| Crystal | Symmetry | System | Theory | Remark | Result | experiment |
|---|---|---|---|---|---|---|
| In2GaAlSb4 | P3m1 | - | DFT (PBEsol) | - | second-order elastic constant C33 98.32 GPa; second-order elastic constant C44 19.51 GPa; Poisson's ratio (Hill) 0.283; empirically predicted hardness HV 3.592 GPa; aggregate compressional wave velocity VP 3.841 km s⁻¹; polycrystalline shear wave velocity 2.113 km s⁻¹ | - |
| Co8N | Fm-3m | - | DFT (PBEsol) | - | second-order elastic constant C44 134.0 GPa; largest local magnetic moment (spin contribution) 1.914 μ_B; Poisson's ratio (Hill) 0.301; aggregate compressional wave velocity VP 6.664 km s⁻¹; polycrystalline shear wave velocity 3.556 km s⁻¹; Debye temperature from elastic constants 550.7 K | - |
| LiSTl | P3m1 | [0001], [11̄00] shear strain component = +2.25% | r²SCAN+D4 | - | ε(0) 14 | - |
| BeP₂Rb₄ | R3̄m | - | PET-MAD-S 1.6 (machine-learned potential) | - | volume per atom 36 Å^3/atom | - |
| AuCdSr₂ | Amm2 | - | DFT (PBEsol) | - | lowest zone-center optical phonon frequency (negative if imaginary) 58.83 cm⁻¹; λe-ph 0.255; electron MFP at 300 K 10.25 nm | - |
| Pb₂SSe₂Sn₂Te | Pmm2 | - | DFT (PBEsol) | - | E_f -0.4 eV atom⁻¹ | - |
| Ag₂BaF₈Ti | P2/m | under biaxial strain of -0.75% in the (100) plane | PBEsol+U | - | computed band gap Eg 2.0 eV | - |
| wurtzite zinc(II) sulfide | - | ε_[112̄0] = -1.6%, uniaxial | PET-OMAD-S (machine-learned potential) | - | volume per atom 19 Å^3/atom | unstrained ZnS (P63mc): volume 19.81 Å³/atom (diffraction) |
| BCaLiN₂ | I4̄m2 | - | DFT (PBEsol) | without LO-TO splitting | highest-frequency Γ mode without LO–TO splitting 1678 cm⁻¹ | - |
| Ga4P2AsSb | P-4m2 | - | GFN1-xTB (tight binding) | - | lowest zone-center optical phonon frequency (negative if imaginary) 40.30 cm⁻¹ | - |
| Ag₃Al₂Cu₂Pt | Fmmm | - | DFT (PBEsol) | - | DOS near EF (about ±0.4 eV) 0.332 states/eV per atom; GH 37.36 GPa; aggregate Young's modulus Y (VRH) 103.5 GPa; Γ-point frequency of the computational cell's topmost phonon branch 279.1 cm⁻¹; Poisson's ratio (Hill) 0.385; aggregate compressional wave velocity VP 4.456 km s⁻¹ | - |
| B₂Ga₃P₅ | R3m | - | DFT (PBEsol) | - | computed band gap Eg 0.4 eV | - |